Within PBE, VCrSe2 (C2/m) (+2.4% uniaxial strain along [010], other dimensions held) is found to have a density of states within about 0.4 eV of the Fermi level of 0.622 states/eV per atom, a largest spin moment on one atom of 3.451 μB, an energy relative to the unstrained cell of 3.609 meV/atom and a uniaxial stress, positive in tension of 2.829 GPa.
ScTaPd2Pb2 intermetallic (R3m) was studied in PET-OMat-S (machine-learned potential) (remark: without LO-TO splitting), where its highest zone-center phonon frequency equals 198 cm-1.
HfTiS4 (P-4m2) was studied in HSE03, where its computed smallest direct gap equals 0.959 eV.
corundum-type Ga2O3 (-1% (0001) biaxial strain) was studied in PET-OMat-S (machine-learned potential), where its lowest optical phonon at the zone centre (negative if imaginary) equals 138.6 cm⁻¹.
Within PBE, ordered MgGe0.5Si0.5N2 (Pc) is found to have a mean electron effective mass of 0.30 m_e.
PtCu intermetallic (Amm2) was studied in PBEsol (remark: doubtful), where its density equals 15.14 g/cm³. Measurements on PtCu (hongshiite, R-3m) find a density of 15.75 g/cm³.
ordered W0.5Mo0.5S0.25Se1.75 (P3m1) (-1% (0001) biaxial strain) was studied in PBE+D3(BJ), where its volume equals 19 Å³/atom.
A sheet of CaBr2 (on the lattice of PbBr2) was studied in RPBE, where its ionization energy equals 7.4 eV.
Co7PtPd6 intermetallic (P4/mmm) was studied in PBEsol, where its net magnetic moment equals 1.1 μB/atom.
η2-AlCu (C2/m) (+3% (001) biaxial strain) was studied in r2SCAN, where its density of states within about 0.2 eV of the Fermi level equals 0.198 states/eV per atom and its mean in-plane stress, positive in tension equals 6.678 GPa.
Na2Mn2AsSb (P4mm) was studied in PBEsol (remark: not the ground state), where its formation energy equals -0.2 eV/atom.
Within PET-OMAD-S+D3(BJ) (machine-learned potential), La2TaSbO8 (Cm) is found to have a volume of 14 Å³/atom.
Within PBEsol, ordered Hf0.75Zr0.25O2 (P-42m) (biaxially strained by -3.6% in the (001) plane, cell otherwise fixed) is found to have an energy relative to the unstrained cell of 62.09 meV/atom and a mean in-plane stress, positive in tension of -26.89 GPa.
Co2MoVP4 (P-6m2) (-1.5% uniaxial strain along [0001]) was studied in PBE, where its density of states within about 0.2 eV of the Fermi level equals 0.492 states/eV per atom, its energy relative to the unstrained cell equals 2.701 meV/atom and its uniaxial stress, positive in tension equals -4.168 GPa.
Within HSE03, LiGePO5 (Pnma) is found to have a computed smallest direct gap of 5.446 eV.
Within PET-OMAD-S (machine-learned potential), wurtzite MgTe is found to have a volume of 33 Å³/atom. As measured, it has a volume of 32.42 Å³/atom (diffraction).
Within rev-vdW-DF2, TiSiC2 (P3m1) (P3m1 order with 12% unlike pairs) is found to have a computed band gap of 0.7 eV.
Within PBEsol, ordered Hf0.5Ti0.5GeO4 (C2/m) is found to have a mean distance from the Ge site to its 6 nearest neighbours of 1.920 Å.
Within PET-OMat-S (machine-learned potential), FeAs (iron arsenide) (P6_3/mmc) (remark: not the ground state) is found to have a volume of 14 Å³/atom. When FeAs (Pnma) is measured, the volume is 13.81 Å³/atom (diffraction).
Within HSE06, ScAl3N4 (P3m1) (at 4 GPa) is found to have a computed smallest direct gap of 4.359 eV.
Within PBE, Li2Ta2P3Cl3 (Amm2) is found to have a lattice constant a of 8.146 Å, a lattice constant b of 3.270 Å, a lattice constant c of 14.02 Å, a density of 5.114 g/cm³ and a mean distance to the nearest neighbour of 2.533 Å.
Zr6NbN7 (R-3m) was studied in MACE-MPA-0 (machine-learned potential), where its formation energy equals -1.6 eV/atom.
MnFeP (manganese iron phosphide) (P4/nmm) was studied in PBEsol, where its net magnetic moment equals 0.0 μB/atom.
Within LDA, PdAg2Cu3Sn2 (Pm) is found to have a volume of 15 Å³/atom.
HfTaSi2 (hafnium tantalum silicide) (R-3m) (ε_[11-20] = +2%, uniaxial) was studied in LAK, where its density of states within about 0.2 eV of the Fermi level equals 0.476 states/eV per atom, its mean Fermi velocity equals 5.153 10⁵ m/s, its energy relative to the unstrained cell equals 2.945 meV/atom and its uniaxial stress, positive in tension equals 2.621 GPa.
Within PBEsol, Gd2SiMoO8 (I-4) is found to have a volume of 12 Å³/atom.
Within PBEsol+D3, GaBP2 (R3m) (-4.5% biaxial strain in the (0001) plane) is found to have a volume of 15 Å³/atom.
Within PET-OMat-S (machine-learned potential), ordered Zr0.75Hf0.25O2 (R-3m) (pressure: 5 GPa) is found to have a volume of 11 Å³/atom.
Within PBEsol, BaSrTiSnO6 (F-43m) is found to have a shear modulus (Hill average) of 101.5 GPa, a Young's modulus (Hill average) of 253.3 GPa, an elastic constant C11 of 304.8 GPa, an elastic constant C12 of 98.30 GPa and an elastic constant C44 of 100.4 GPa.
Within r2SCAN, Na3MgCo2F9 (P4/mmm) is found to have a largest spin moment on one atom of 2.760 μB.
Within r2SCAN, HfZrN2 (P4/mmm) is found to have a volume of 12 Å³/atom.
Mo6C5 (C2/m) was studied in WC, where its volume equals 11 Å³/atom.